Computed values

HSE06 hybrid DFT predicts that Mg2NF (Pmma) has a calculated band gap E$_g$ of 2.67 eV.

r2SCAN meta-GGA predicts that Li$_5$KSe$_3$ (P3m1, No. 156) has a high-frequency relative permittivity of 4.26.

r2SCAN meta-GGA gives Cr$_2$B$_3$ (Cmcm, No. 63) a cell volume per atom of 8.1 Å^3/atom. When it is measured, the volume is 8.10 Å³/atom (diffraction).

HSE06 hybrid DFT gives AgSbTe2 (P3m1) an E$_f$ of -0.13 eV atom⁻¹. In the lab, AgSbTe2 (Fm-3m) shows a formation enthalpy of -44.5 kJ/mol (298 K, EMF).

r2SCAN meta-GGA predicts that ZrTaTcOs (F-43m) has a phonon-limited resistivity at 300 K along the most conductive direction (r2SCAN) of 6.54 μΩ·cm, a resistivity ratio of the least conductive to the most conductive direction at the r2SCAN level of 1, a ρ$_{ph}$(77 K) from Ziman's formula with r2SCAN of 0.82 μΩ·cm, a r2SCAN relative temperature coefficient of the electron-phonon resistivity, d(ln ρ)/dT, at 300 K of 0.375 % per K, a r2SCAN Drude scattering time τ at 300 K of 48.7 fs and an intraband plasma energy at the r2SCAN level of 3.92 eV.

r2SCAN meta-GGA predicts that Zr$_2$Si$_3$Te (Cmcm, No. 63) has an electrical resistivity of a square nanowire 8 nm wide at 300 K (r2SCAN) of 48.8 μΩ·cm.

r2SCAN meta-GGA predicts that frohbergite (FeTe$_2$) has an isotropic average of the lattice thermal conductivity tensor at 300 K without isotopic disorder (phonon Boltzmann equation, r2SCAN meta-GGA) of 19.80 W/(m·K), a Γ$_{4ph}$/Γ$_{total}$ of heat-carrying phonons at 300 K (r2SCAN, BTE) of 3 % and a fraction of bulk lattice thermal conductivity retained at a grain size of 50 nm at 300 K (r2SCAN) of 41 %.

r2SCAN meta-GGA gives Ag$_3$Ba$_2$Ge$_5$ (P4$_2$/mcm, No. 132) a crystal density of 6.91 g/cm³, an atomization energy per atom of 3.54 eV atom⁻¹ and a total density of states (TDOS) at E$_F$ of 0.335 per eV per atom.